Simulation summary

- bcc cobalt: LDA mean atomic volume 10.2 Å3/atom; vs experiment: Co (Fm-3m): volume 11.17 Å³/atom (diffraction)
- cubic CuPbH3 (Pm-3m, no. 221): PBE mean atomic volume 10.8 Å3/atom
- tetragonal CuSiSb2 (P4/mmm, no. 123): PBEsol mean atomic volume 19.5 Å3/atom
- rhombohedral Fe4Pd2AlBi (R3m, no. 160): revPBE mean atomic volume 15.4 Å3/atom
- tetragonal HfGe2SnO8 (P-4m2, no. 115): MACE-MPA-0 (machine-learned potential) mean atomic volume 10.9 Å3/atom
- TaMo (Cmmm): r²SCAN mean atomic volume 16.7 Å3/atom
- hexagonal HfSiC2 (P6_3mc, no. 186): SevenNet-0 (machine-learned potential) mean atomic volume 13.0 Å3/atom
- tetragonal KLaRu2O6 (I-42m, no. 121), +0.75% (001) biaxial strain: MACE-MPA-0 (machine-learned potential) mean atomic volume 12.6 Å3/atom
- orthorhombic Sn4S3Se (Cmmm, no. 65), +1.5% (001) biaxial strain: MACE-MPA-0 (machine-learned potential) mean atomic volume 26.2 Å3/atom
- monoclinic GaAl7As4Sb4 (Cm, no. 8), +3% (100) biaxial strain: PET-MAD-S 1.6 (machine-learned potential) mean atomic volume 27.3 Å3/atom
- tetragonal Mg2HgZnS4 (P4mm, no. 99): PBEsol mean atomic volume 18.0 Å3/atom
- hexagonal TaReS4 (P-6m2, no. 187): PBE+D3(BJ) mean atomic volume 17.9 Å3/atom
- Ba2ZrTiO6 (P4/mmm): PET-OMat-S (machine-learned potential) mean atomic volume 14.1 Å3/atom
- cubic Cs2Te (cesium telluride) (Fm-3m, no. 225): PBE mean atomic volume 61.1 Å3/atom
- orthorhombic PtNiGe2 (Pmc2_1, no. 26), +1.2% (001) biaxial strain: MACE-MPA-0 (machine-learned potential) mean atomic volume 15.5 Å3/atom
- rhombohedral CuFeHf2O6 (R3, no. 146): PBE mean atomic volume 12.0 Å3/atom
- trigonal Ti3Ta2Nb3C4 (P3m1, no. 156): r²SCAN mean atomic volume 13.6 Å3/atom
- hexagonal DyY (P-6m2, no. 187), +0.8% [0001] uniaxial strain: LDA mean atomic volume 29.0 Å3/atom
- HfSnO4 (P-4m2): PBE mean atomic volume 11.7 Å3/atom
- SnO2 (P42/nmc): LDA mean atomic volume 11.3 Å3/atom; vs experiment: SnO2 (P42/mnm): volume 11.91 Å³/atom (diffraction)
- Mn2Fe3 (Fmmm), -1.2% biaxial strain in the (001) plane: MACE-MPA-0 (machine-learned potential) mean atomic volume 10.9 Å3/atom
- rhombohedral Ga2SeTe2 (R-3m, no. 166): PBE+D3(BJ) mean atomic volume 24.2 Å3/atom
- ferroelectric lithium niobate, P = 3 GPa: SevenNet-0+D3(BJ) (machine-learned potential) mean atomic volume 10.5 Å3/atom; vs experiment: LiNbO3 (R3c) at ambient pressure: volume 10.62 Å³/atom (diffraction)
- tetragonal PbTiO2S (P4/mmm, no. 123): MS2 mean atomic volume 15.3 Å3/atom
- monoclinic Pb2Hg2SeTe3 (Cm, no. 8), +2.4% [010] uniaxial strain: SevenNet-0 (machine-learned potential) mean atomic volume 36.0 Å3/atom
- hexagonal ZnO (zinc oxide) (P6_3/mmc, no. 194): LDA mean atomic volume 12.7 Å3/atom; vs experiment: ZnO (P63mc): volume 11.90 Å³/atom (298 K, diffraction)
- trigonal Bi6Te5Se (P3m1, no. 156), -2% [1-100] uniaxial strain: GFN1-xTB (tight binding) mean atomic volume 30.0 Å3/atom
- hexagonal In2CO (P-6m2, no. 187): PBEsol mean atomic volume 15.3 Å3/atom
- SnSi5C6 (Cm), +0.75% uniaxial strain along [001]: PBE mean atomic volume 11.4 Å3/atom
- tetragonal Pb2ZrNbO6 (P4/mmm, no. 123): SevenNet-0 (machine-learned potential) mean atomic volume 14.4 Å3/atom
- monoclinic IrCu5 (C2/m, no. 12): SevenNet-0 (machine-learned potential) mean atomic volume 12.4 Å3/atom
- rhombohedral Li2TaOsO6 (R3, no. 146): MACE-MPA-0 (machine-learned potential) mean atomic volume 10.7 Å3/atom